Computed values

Calculations on MnFe2Co (C2/m) (-2.4% axial strain in the [100] direction) with DFT-PBE yield a net magnetization of 2.03 μB per atom. Calculations on CGeSi14 (P-42m) with MACE-MPA-0 (machine-learned potential) yield a mean atomic volume of 19.1 Å3/atom. With DFT-PBEsol, we obtain for Ag3Sb (Pmmn) a formation energy from the elements of 0.01 eV atom⁻¹. When Ag3Sb (Pmmn) is measured, the formation enthalpy is 0.841 kJ/mol, or 0.00218 eV per atom (extrapolated from 350–500 K, at 298 K, by a solid-state galvanic cell). Calculations on Ir2Pd2GeSi (P3m1) with DFT-PBE yield a mean density of states in a window of roughly ±0.2 eV centred on EF of 0.532 states/eV per atom. Calculations on CaCdAsI (P-6m2) with DFT-PBEsol yield a min. optical phonon freq. at Γ (imag. as negative) of -61.59 cm^-1. With DFT-PBE, we obtain for TaOS (Cmmm) (external pressure of 2 GPa) a lattice constant a of 6.763 angstrom, a b-axis lattice constant of 8.556 angstrom, a cell parameter along the c axis of 3.200 angstrom, a crystal density of 8.214 g/cc, a mean nearest-neighbour distance of 2.185 angstrom and a minimum first-shell coordination distance d_min of Ta of 2.052 angstrom. Calculations on Hf2Si2CGe3 (Amm2) with PET-OMat-S (machine-learned potential) yield a mean atomic volume of 20.0 Å3/atom. With DFT (LDA), we obtain for GeSi4C7 (P-6) a computed band gap of 0.24 eV.